Calculations on the Pb4Pt(100) surface (P4/nbm) (10.0 Å thin film) with DFT-r2SCAN yield a work function φ of 3.99 eV.

Calculations on the (100) surface of SnCuO2 (P4/nmm) (5.7 Å film) with revPBE+D3(BJ) yield a work function φ of 4.59 eV.

Calculations on a freestanding sheet of HfSbCl (P3m1) (3-layer) with DFT (LDA) (remark: doubtful) yield a work function φ of 4.22 eV.

With r²SCAN+D3(BJ)-ATM, we obtain for a freestanding sheet of 2H-TaS2 (5-layer) a work function φ of 6.09 eV. Measurements on TaS2 (P63/mmc) find a work function of 5.6 eV.

With revPBE, we obtain for the IrRu(11-20) surface (R-3m) (4.1 Å thin film) a work function φ of 4.52 eV.

With DFT-PBEsol, we obtain for the (100) surface of CoAuSi2 (Pmn21) (10.5 Å film) a work function φ of 4.65 eV.

With DFT-PBEsol, we obtain for the CrTiSe2(11-20) surface (P-3m1) (3.6 Å thin film) a work function φ of 4.33 eV.

Calculations on the WNbGe2Si2(010) surface (Cm) (4.9 Å thin film) with rev-vdW-DF2 yield a work function φ of 4.85 eV.

Calculations on the (010) facet of rammelsbergite (NiAs2) (14.4 Å thin film) with DFT-r2SCAN yield a work function φ of 4.98 eV.

Calculations on the MoGeSi(100) surface (I4mm) (11.4 Å thin film) with PW91 yield a work function φ of 4.72 eV.

With DFT (LDA), we obtain for a sheet of Fe4Se3S (remark: doubtful) a work function φ of 4.57 eV.

With DFT-PBEsol, we obtain for the (10-10) surface of ZrN (P63/mmc) (8.2 Å film) a work function φ of 3.43 eV. When ZrN (Fm-3m) is measured, the work function is 3.9 eV.

Calculations on the Ti5ZrN6(100) surface (C2/m) (12.8 Å thin film) with DFT (LDA) yield a work function φ of 3.43 eV.

Calculations on the ZnMn(110) surface (Pm-3m) (4.2 Å thin film) with DFT-PBEsol yield a work function φ of 4.52 eV.

Calculations on the GaNiRuTi(110) surface (P4mm) (8.7 Å thin film) with DFT-PBE yield a work function φ of 4.49 eV.

Calculations on the Ge2Sb2Te5(010) surface (Cm) (9.0 Å thin film) with DFT-PBEsol yield a work function φ of 4.65 eV. In the lab, Ge2Sb2Te5 (metastable rock salt, Fm-3m) shows a work function of 5.1 eV (film, (111) face, laser photoemission).

With DFT-PBEsol, we obtain for the hexagonal NiSe(10-10) surface (P63/mmc) (9.5 Å thin film) a work function φ of 5.08 eV.

Calculations on the V_{In}^× defect (site 4 of 5) in a sheet of GaIn5Se6 (36-site supercell) with DFT-r2SCAN (remark: doubtful) yield a work function φ of 5.88 eV.

With DFT-PBE, we obtain for the PtRu3(111) surface (Pm-3m) (6.6 Å thin film) a work function φ of 5.17 eV.

With DFT-PBE, we obtain for the CrGeTe2(001) surface (Pnnm) (8.2 Å thin film) a work function φ of 4.36 eV.

With DFT-r2SCAN, we obtain for the AlSb(100) surface (I-4m2) (13.7 Å thin film) a work function φ of 4.19 eV. Experiment gives AlSb (zincblende, F-43m) a work function of 4.86 eV.

Calculations on the bcc Ta(110) surface (13.9 Å thin film) with DFT-PBE yield a work function φ of 4.74 eV. In experiments on it, the work function is 4.8 eV (bcc, single crystal, (110) face, thermionic emission).

Calculations on a freestanding sheet of NbScSe2Te2 (Pmn21) (2-layer) with optB88-vdW (remark: doubtful) yield a work function φ of 5.38 eV.

With DFT-PBE, we obtain for the (11-20) surface of WSiC2 (P63mc) (7.8 Å film) a work function φ of 4.63 eV.